- RbCa$_2$V$_3$O$_{10}$ (space group P4/mmm, No. 123): PBE+U formation energy -2.66 eV per atom
- HoMnRh (space group Pnma, No. 62): PBE formation energy -0.45 eV per atom
- ordered Ta$_{0.5}$Nb$_{0.5}$P (space group Pm, No. 6): r2SCAN formation energy -0.50 eV per atom
- HfSiO$_4$ (hafnium silicate) (space group Cmmm, No. 65): MACE-MPA-0 (machine-learned potential) formation energy -3.10 eV per atom [measured: HfSiO4 (I41/amd): formation enthalpy = -2050 kJ/mol (powder, 298 K, drop solution calorimetry)]
- PbSi$_2$ (space group P3m1, No. 156): LDA formation energy 0.26 eV per atom
- NaSnP (space group P6$_3$mc, No. 186): BLYP formation energy -0.36 eV per atom
- CsRbSnI$_6$ (space group F-43m, No. 216): PBEsol formation energy -1.12 eV per atom
- Ti$_2$CSi (space group Pmmn, No. 59): PBE formation energy -0.59 eV per atom
- InAlPAs (space group P-4m2, No. 115): PBE formation energy -0.38 eV per atom
- Mg$_4$Sb$_2$O (space group I4/mmm, No. 139): PBE formation energy -0.99 eV per atom
- BaSnO3 (space group P63/mmc): rSCAN (remark: doubtful: it includes the strain energy of another functional's geometry) formation energy -2.28 eV per atom
- In$_2$Ga$_2$SbAs$_3$ (space group R3m, No. 160): PET-OMat-S (machine-learned potential) formation energy -0.19 eV per atom
- stishovite (silica): PW91 (remark: doubtful: it includes the strain energy of another functional's geometry) formation energy -2.61 eV per atom [measured: formation enthalpy = -874.4 kJ/mol (stishovite, 298 K)]
- Ca$_3$NiReSe$_7$ (space group I4mm, No. 107): PBEsol formation energy -0.83 eV per atom
- IrPdGe$_2$ (space group Pmc2$_1$, No. 26): rSCAN formation energy -0.42 eV per atom
- CsYO$_2$ (space group P4mm, No. 99): LDA formation energy -2.49 eV per atom
- Ag$_3$Pb$_3$AuSb (space group Pmm2, No. 25): PET-OMAD-S (machine-learned potential) formation energy 0.08 eV per atom
- ordered Ti$_{0.5}$Hf$_{0.5}$Se$_2$ (space group Imma, No. 74): PBEsol formation energy -1.20 eV per atom
- GeS (space group Cmcm): LDA formation energy -0.36 eV per atom [measured: GeS (Pnma): formation enthalpy = -0.358 eV/atom (298 K)]
- GeAl (space group Cmmm, No. 65): PET-OMAD-S (machine-learned potential) formation energy 0.15 eV per atom
- InB$_5$P$_6$ (space group Amm2, No. 38): SevenNet-0 (machine-learned potential) (remark: doubtful: it includes the strain energy of another functional's geometry) formation energy 0.29 eV per atom
- PtCu2Al3 (space group P4/mmm): PET-OMat-S (machine-learned potential) formation energy -0.45 eV per atom
- WCr2B3 (space group Amm2): PBEsol formation energy -0.50 eV per atom
- AuGaPAs (space group Pmm2, No. 25): PET-OMat-S (machine-learned potential) formation energy -0.04 eV per atom
- SnHfGe$_2$ (space group P-4m2, No. 115): LAK formation energy 0.27 eV per atom
- AuAg$_3$ (space group R-3m, No. 166): PBE (remark: doubtful: it includes the strain energy of another functional's geometry) formation energy 0.00 eV per atom
- ordered Bi$_2$Se$_{1.5}$Te$_{1.5}$ (space group P2/m, No. 10): rev-vdW-DF2 formation energy -0.32 eV per atom
- ordered Ta$_{0.5}$Nb$_{0.5}$Ru$_3$ (space group P4/mmm, No. 123): PBEsol formation energy -0.15 eV per atom
- Hf3Nb4C3N4 (space group Cm): PBEsol formation energy -1.26 eV per atom
- Na3LiO2 (space group Pn-3m): LDA (remark: doubtful: it includes the strain energy of another functional's geometry) formation energy -1.61 eV per atom
- YSn$_2$Pb (space group P4/mmm, No. 123): PET-OMat-S (machine-learned potential) formation energy -0.39 eV per atom
- ScPb$_2$VO$_6$ (space group P4/mmm, No. 123): PBE formation energy -2.03 eV per atom